Calculated properties

formula  symmetry  system  measured  method  remark  result
Nb3Rh  Pm-3n  -1% uniaxial strain along [110]  -  PET-OMat-S (machine-learned potential)  without LO-TO splitting  top zone-centre optical mode 296 cm-1
BaLaAg2Zn2  P-3m1  -  -  GGA-PBEsol  -  resistivity ρ at 300 K 36.5 micro-ohm cm
rhombohedral GaAl5N5As  R3  -  -  GGA-PBEsol  -  static relative permittivity 11.3
rhombohedral Hf2CrMn3  R-3m  uniaxially strained by -0.75% along [1-100]  -  MACE-MPA-0 (machine-learned potential)  -  mean atomic volume 14.5 Å³ per atom
Mn4Pd4Ge  I4/mmm  on the lattice of Ag4Pd4Ge  -  PET-OMat-S (machine-learned potential)  without LO-TO splitting  top zone-centre optical mode 212 cm-1
cubic Cu4Si  Im-3m  -  Cu4Si (phase not stated): density = 7.53 g/cm³  r2SCAN meta-GGA  -  mass per unit volume 6.345 g/cm3; average nearest-neighbor distance ⟨dNN⟩ 2.289 angstrom; unit-cell parameter a 5.287 angstrom; average distance from the Cu site to its 2 nearest neighbors 2.289 angstrom
LiMgAlO3  Imm2  -  -  GGA-PBEsol  without LO-TO splitting  top zone-centre optical mode 637 cm-1
rhombohedral Sn2Ge3SiN8  R3m  uniaxially strained by -0.75% along [0001]  -  r2SCAN meta-GGA  -  unit-cell parameter a 5.954 angstrom; unit cell dimension c 14.63 angstrom; mass per unit volume 6.606 g/cm3; average nearest-neighbor distance ⟨dNN⟩ 1.931 angstrom; shortest Sn–neighbor distance in the first coordination shell 2.006 angstrom; d_max from Sn to its first coordination shell 2.137 angstrom
tetragonal Pt5InGa  P4/mmm  -  -  GGA-PBEsol  -  incompressibility 207 GPa
SnTe  Cmc21  -  SnTe (Fm-3m): formation enthalpy = -60.7 kJ/mol (298 K)  MACE-MPA-0 (machine-learned potential)  doubtful: it includes the strain energy of another functional's geometry  enthalpy of formation -0.27 eV atom⁻¹
cubic CaAg2In  Fm-3m  -  -  GGA-PBEsol  -  C44 31.38 GPa; Hill-averaged Poisson ratio 0.356; aggregate compressional wave velocity VP 3.541 km s⁻¹; shear sound speed (polycrystalline) 1.675 km s⁻¹; θD from elastic constants 204.1 K
tetragonal BaFeRhP2  I-4m2  uniaxially strained by +1% along [001], zero transverse strain  -  HSE06 hybrid DFT  -  computed band-gap energy 0.00 eV
cubic Ca3MgO  Pm-3m  -  -  BLYP  -  mean atomic volume 25.1 Å³ per atom
tetragonal Cd2SnSiN4  I-4  -  -  DFT-LDA  doubtful  average high-frequency dielectric constant 6.955; static refractive index n(0) averaged over directions 2.637
Li2Al2SeTe3  P3m1  -  -  r2SCAN+rVV10  -  enthalpy of formation -0.16 eV atom⁻¹
tetragonal Sr2ScLaIr  P4/mmm  -  -  AM05  -  average DOS within approximately ±0.2 eV of the Fermi level 1.413 states/eV per atom
LiZnSbO4  I-4  -  -  r2SCAN meta-GGA  -  enthalpy of formation -1.58 eV atom⁻¹
CoSb2-type IrN2  -  uniaxially strained by +1.5% along [100]  -  GAM  doubtful: the gap is so narrow that the bands may be crossed or inverted  computed band-gap energy 0.05 eV
rhombohedral TiSiC2  R3m  +2% biaxial (0001) strain at constant perpendicular cell length  -  HSE06 hybrid DFT  -  computed lowest direct band-gap energy E_dir 1.940 eV; elastic strain energy 13.47 meV per atom; mean in-plane normal stress in the tension-positive convention 8.925 GPa
rhombohedral SnGe4SSe4  R3m  uniaxially strained by -3% along [0001], zero transverse strain  -  SevenNet-l3i5 (machine-learned potential)  without LO-TO splitting  top zone-centre optical mode 254 cm-1
orthorhombic BaSrCu3O5  Amm2  under biaxial strain of -1% in the (001) plane  -  r2SCAN meta-GGA  -  wavenumber of the lowest-lying optical phonon at the Brillouin zone centre (negative if imaginary) 56.73 cm-1
Ba4AsSe2Br  P2/m  on the lattice of Ba4AsSe2Cl  -  GLLB-SC  -  computed band-gap energy 1.81 eV
BaCuSi  P63/mmc  -  -  GGA-PBEsol  -  product of resistivity and electron mean free path along the c direction 30.11 10⁻¹⁶ Ω m²
Bi2O2S  C2/c  -  -  HSE06 hybrid DFT  -  computed lowest direct band-gap energy E_dir 2.264 eV
hexagonal BaTiAs2  P63/mmc  under biaxial strain of +3.6% in the (0001) plane  -  TM  -  elastic strain energy 15.87 meV per atom; mean in-plane normal stress in the tension-positive convention 2.880 GPa
Ta3Mo2  R-3m  -  -  EAM (force field)  -  mean atomic volume 17.0 Å³ per atom
monoclinic K2ScInO4  P2/m  in the K2TlInO4 lattice  -  evGW0@r2SCAN  -  computed band-gap energy 4.47 eV
sulvanite-type Cu3TaTe4  -  -  a = 5.93 Å (X-ray diffraction)  r2SCAN meta-GGA  -  mass per unit volume 6.914 g/cm3; average nearest-neighbor distance ⟨dNN⟩ 2.610 angstrom; unit-cell parameter a 5.961 angstrom; average distance from the Cu site to its 4 nearest neighbors 2.604 angstrom
CuAgB2S4  I-4  -  -  PET-OMAD-S (machine-learned potential)  -  incompressibility 111 GPa
AlB2-type YB2  P6/mmm  -  -  r2SCAN meta-GGA  -  product of resistivity and electron mean free path along the c direction 15.06 10⁻¹⁶ Ω m²
GdAuF6  R-3  -  -  GGA-PBEsol  doubtful  mean atomic volume 18.1 Å³ per atom
Cd4SSe2Te  Pmm2  -  -  DFT-LDA  without LO-TO splitting  top zone-centre optical mode 269 cm-1